Task: estimate the PBEsol+DMFT at 600 K with a fixed double counting, paramagnetic result for Mn2ThSi2 (I4/mmm) (double counting: fixed, kelvin: 600).
Answer: Eg (DMFT, paramagnetic) 0.0 eV, largest PM-state long-lived site magnetic moment along one axis calculated with DMFT 2.6 μ_B and largest instantaneous local magnetic moment along one axis from DMFT 3.04 μ_B

Q: What does HSE06 give for Pt3MgO6 (Cmmm)?
A: The calculated direct band gap is 1.37 eV.

Task: estimate the r²SCAN result for TiCsF5 (Immm).
Answer: calculated band gap 4.90 eV

Q: What does HSE06 give for ordered HgTe0.5S0.5 (P3221)?
A: The calculated band gap is 1.37 eV.

Q: What does r²SCAN give for Li4Cr2H13 (C2/m)?
A: The formation energy from the elements is -0.17 eV per atom.

Task: estimate the PBE result for cesium hexafluorostannate (Cs2SnF6) (P-3m1).
Answer: formation energy from the elements -2.75 eV per atom

Task: estimate the r²SCAN result for BeMgSi2N4 (P21).
Answer: volume 9.5 Å³/atom

Q: What does HSE06 give for potassium aluminum hydride (KAlH4) (I41/amd)?
A: The magnetic moment is 0.00 Bohr magnetons per atom.

Task: estimate the r2SCAN+rVV10 result for CaTiFe3P3 (P4/nmm).
Answer: mass density 4.95 g/cm^3, energy above the convex hull of competing phases 60 meV atom⁻¹, energy of cohesion 4.85 eV per atom and density of states at the Fermi level 0.40 per eV per atom

Q: What does r²SCAN give for NaLaS2 (P-3m1)?
A: The magnetic moment is 0.00 Bohr magnetons per atom.

Q: What does a study of an altermagnet's splitting in HSE06 (with r2SCAN's k-mesh correction) give for MnLi2SeS (I212121) (remark: from a coarse k-mesh)?
A: The HSE06 mean altermagnetic band splitting is 0.068 eV.

Task: estimate the r2SCAN+rVV10 result for HgRa2As2 (Ibam).
Answer: mass density 7.64 g/cm^3, energy above the convex hull of competing phases 32 meV atom⁻¹ and energy of cohesion 2.97 eV per atom

Task: estimate the r2SCAN+U+rVV10 result for Ca2Fe2O5 (C2).
Answer: formation energy from the elements -2.34 eV per atom
In experiments on Ca2Fe2O5 (Pnma), the formation enthalpy is -511.3 kcal/mol, or -2.4636 eV/atom (298 K).

Task: estimate the PBE result for NiMn3C (P-4m2).
Answer: formation energy from the elements 0.05 eV per atom

Q: What does r2SCAN+rVV10 give for KBe2F5 (P321)?
A: The formation energy from the elements is -3.45 eV per atom.

Task: estimate the HSE06 result for cesium nickel trichloride (CsNiCl3) (P63/mmc).
Answer: highest magnetic moment on any atom 1.69 μ_B, μ0M 0.00 T and magnetic energy difference ΔE = E_other − EFM (lowest-energy other order) -4 meV per magnetic atom
In the lab, it shows an ordered moment of 0.9 μB (for Ni, neutron diffraction).

Q: What does r²SCAN give for Mo2TiB6 (R-3m)?
A: The shear modulus is 248 GPa and the E-modulus is 580 GPa.

Task: estimate the HSE06 result for RbMnP (P4/nmm).
Answer: highest magnetic moment on any atom 4.24 μ_B, μ0M 0.00 T and magnetic energy difference ΔE = E_other − EFM (lowest-energy other order) -282 meV per magnetic atom
In experiments on it, the ordered moment is 3.87 μB (powder, for Mn, 12.5 K, neutron diffraction).

Task: estimate the r2SCAN+U result for Cs3NiO6 (C2/c).
Answer: magnetic moment 0.00 Bohr magnetons per atom

Task: estimate the r²SCAN result for Re2Na7N7 (P-1) (spin polarisation off).
Answer: volume 17.8 Å³/atom

Q: What does HSE06+D3 give for SiHBr3 (P63)?
A: The calculated band gap is 5.90 eV.

Task: estimate the r²SCAN result for Sn3Zr5N (P63/mcm).
Answer: volume 19.9 Å³/atom

Q: What does r²SCAN give for W9In (P4/mmm)?
A: The volume is 16.4 Å³/atom.

Q: What does r²SCAN give for Mn4CoGa (Imm2)?
A: The formation energy from the elements is -0.15 eV per atom.